Calculated properties

When V10Fe2CdSn3 [Pmmm] is calculated with DFT-PBE, the atomic volume is 15 Å3/atom.
When WCoSi<sub>4</sub> [P4/mmm, #123] is calculated with SevenNet-0 (machine-learned potential), the atomic volume is 14 Å3/atom.
We ran DFT-PBEsol on ZnOsAs<sub>2</sub> [R3m, #160] and found that its atomic volume is 21 Å3/atom.
We ran MACE-MPA-0 (machine-learned potential) on ScMnO<sub>3</sub> [R-3c, #167] and found that its atomic volume is 11 Å3/atom.
We ran SevenNet-0+D3(BJ) (machine-learned potential) on rock-salt aluminium nitride and found that its atomic volume is 8 Å3/atom. Experiment gives AlN (P63mc) a volume of 10.43 Å³/atom (diffraction).
When Pb<sub>2</sub>SnSe<sub>3</sub> [Pmmm, #47] is calculated with DFT-PBE, the atomic volume is 27 Å3/atom.
We ran DFT-PBE on CuPt-ordered GaAlAs<sub>2</sub> and found that its atomic volume is 24 Å3/atom.
When GaAlN<sub>2</sub> [P3m1, #156] (P3m1 ordering, 33% unlike pairs) is calculated with DFT-PBEsol, the atomic volume is 11 Å3/atom.
When NbW3S4Se4 [Pm] (-1.5% uniaxial strain along [010]) is calculated with GFN1-xTB (tight binding), the atomic volume is 17 Å3/atom.
When B1 sodium fluoride is calculated with revPBE, the atomic volume is 14 Å3/atom. As measured, NaF (Fm-3m) has a volume of 12.49 Å³/atom (341 K, diffraction).
We ran DFT-PBE on Pb2ZrHfO6 [P4/mmm] (at 9 GPa) and found that its atomic volume is 14 Å3/atom.
We ran DFT-PBEsol on rutile WO2 [P42/mnm] and found that its atomic volume is 11 Å3/atom. Measurements on WO2 (P21/c) find a volume of 11.09 Å³/atom (diffraction).
We ran SevenNet-l3i5 (machine-learned potential) on β-trisilicon tetranitride [P6<sub>3</sub>/m, #176] (uniaxial [0001] strain of +1.6%) and found that its atomic volume is 11 Å3/atom. As measured, unstrained Si3N4 (P63/m) has a volume of 10.39 Å³/atom (200 K, diffraction).
We ran GFN1-xTB (tight binding) on Ga7AlAs8 [P3m1] and found that its atomic volume is 24 Å3/atom.
When GeSi<sub>2</sub>C<sub>2</sub>Sn [Cm, #8] is calculated with PET-OMAD-S (machine-learned potential), the atomic volume is 15 Å3/atom.
When Na<sub>2</sub>SeO [P-6m2, #187] (P = 5 GPa) is calculated with PET-MAD-S 1.6 (machine-learned potential), the atomic volume is 17 Å3/atom.
When Li2AgNbO4 [P-6m2] (at 8 GPa) is calculated with DFT-PBEsol, the atomic volume is 12 Å3/atom.
We ran DFT-PBEsol on KNaVF<sub>6</sub> [F-43m, #216] (-2% (001) biaxial strain) and found that its atomic volume is 15 Å3/atom.
When Mg<sub>2</sub>ZnO<sub>3</sub> [P-3m1, #164] (uniaxial [0001] strain of -1.2%) is calculated with DFT-PBE, the atomic volume is 10 Å3/atom.
When ordered K0.5Li0.5HO [Pm] ((100) biaxial strain, ε = -1%) is calculated with DFT-PBE, the atomic volume is 13 Å3/atom.
We ran PET-OMat-S (machine-learned potential) on MgZnO<sub>2</sub> [P4/mmm, #123] (uniaxial [100] strain of -1.5%) and found that its atomic volume is 10 Å3/atom.
We ran DFT (LDA) on La<sub>2</sub>RuAlO<sub>6</sub> [P4/mmm, #123] and found that its atomic volume is 11 Å3/atom.
We ran DFT-PBE on Ta<sub>5</sub>NbN<sub>3</sub> [Cm, #8] (+2% (001) biaxial strain) and found that its atomic volume is 14 Å3/atom.
We ran LAK on HfSnO<sub>4</sub> [R-3m, #166] and found that its atomic volume is 11 Å3/atom.
We ran DFT-PBE on In<sub>5</sub>PAs<sub>2</sub>Sb<sub>2</sub> [Imm2, #44] (-1.5% (001) biaxial strain) and found that its atomic volume is 31 Å3/atom.
We ran DFT (LDA) on BAlAsSb [Pmm2, #25] (uniaxial [010] strain of +1.5%) and found that its atomic volume is 21 Å3/atom.
We ran DFT-PBE on Ta5Ge3 [I4/mcm] and found that its atomic volume is 17 Å3/atom.
We ran SevenNet-l3i5 (machine-learned potential) on SrZrI2 [P-3m1] and found that its atomic volume is 30 Å3/atom.
When InAlN2 [P-4m2] is calculated with DFT-PBEsol, the atomic volume is 13 Å3/atom.
When Cu2GaAlO4 [P-3m1] (+2.4% biaxial strain in the (0001) plane) is calculated with DFT-PBEsol, the atomic volume is 11 Å3/atom.
When Al3GaO6 [R-3] (+2% biaxial strain in the (0001) plane) is calculated with PET-MAD-S 1.6 (machine-learned potential), the atomic volume is 9 Å3/atom.
When rock-salt lutetium monobismuthide (uniaxial [111] strain of +1.6%) is calculated with PBEsol+D3(BJ), the atomic volume is 28 Å3/atom.